DFT results

A neutral H interstitial in chalcopyrite CuGaS2 [I-42d] (32-atom cell, from the pure elements) was studied in vdW-DF-C09 (remark: doubtful: it includes the strain energy of another functional's geometry), where its energy of formation equals 1.50 eV.
Within PBEsol, CdGeZn₂Sn₂O₈ [C2/m] (remark: doubtful: the cell and its end members may not have kept one structure) is found to have a mixing enthalpy with respect to Imma CdZnSnO₄ and Imma GeZnSnO₄ of -9.629 meV atom⁻¹.
Substitutional Se on the As site in Al₂PAs [R3m] (substituted fraction x = 1/13) was studied in PBE+D3(BJ) (remark: doubtful: it includes the strain energy of another functional's geometry), where its substitution energy E_sub equals 0.10 eV.
TiS2 [I-42d] was studied in HSE06, where its theoretical smallest direct gap equals 2.619 eV.
Within r²SCAN+rVV10, MnP-type WP (001) [Pnma] (thickness t = 12.5 Å) is found to have an E_vac − EF of 4.96 eV.
A neutral Rb vacancy (11-fold site) in Rb₃Bi [P6₃/mmc] (calculated in a cell of 24 atoms) was studied in PBE (remark: doubtful), where its density of states within about 0.4 eV of the Fermi energy equals 0.360 states/eV per atom.
hexagonal ZnTe [P6₃mc] was studied in PBE, where its cell volume per atom equals 29.5 Å^3/atom. In experiments on ZnTe (P63mc), the volume is 27.59 Å³/atom (diffraction).
gamma-Nb₄N₃ (100) [I4/mmm] (thickness t = 4.4 Å) was studied in PBEsol, where its E_vac − EF equals 3.29 eV.